[LDA] α-OSn (P4/nmm): electronic density of states near the Fermi level (within about 0.2 eV) = 0.050 states/eV per atom, G_VRH = 28.64 GPa, Hill Young's modulus EH = 70.71 GPa, elastic stiffness coefficient c11 = 101.2 GPa, elastic stiffness coefficient c12 = 84.90 GPa
[GGA-PBEsol] cubic CsPbBr3 (Pm-3m): electron effective mass = 0.19 mₑ
[SevenNet-0 (machine-learned potential)] LaPtSi (I41md): volume per atom = 22 Å^3/atom
[GGA-PBEsol] Zn3SeTe2 (P-3m1): electronic density of states near the Fermi level (within about 0.2 eV) = 0.402 states/eV per atom
[MACE-MPA-0 (machine-learned potential)] Ba3CaAs2O (P4/mmm) (remark: without LO-TO splitting): highest phonon wavenumber at q = 0 (without LO–TO splitting) = 341 cm-1
[GGA-PBE] NaO6RbTa2 (P4/mmm), constrained to the KNaTa2O6 lattice: bulk modulus B = 202 GPa
[GGA-PBE] GeO8Si3 (C2/m), +2% [001] uniaxial strain: calculated direct gap Eg,dir = 3.716 eV
[PBE+D3] Al4PAs2Sb (Pm): directionally averaged hole effective mass (harmonic mean) = 0.365 mₑ
[rigid-ion Morse (force field)] 3R-CuO2Sc, +2.4% [0001] uniaxial strain: volume per atom = 13 Å^3/atom [lab value: unstrained CuO2Sc (R-3m): volume 12.75 Å³/atom (diffraction)]
[PBE+D3(BJ)] Ga6In2S3Se5 (P3m1): formation enthalpy = -0.6 eV per atom
[GGA-PBEsol] L10 FePt (P4/mmm): wavenumber of the lowest-lying optical phonon at the Brillouin zone centre (negative if imaginary) = 166.6 cm-1
[HSE] Ga3PSb2 (I-4m2), constrained to the Ga3AsSb2 lattice: calculated bandgap = 0.7 eV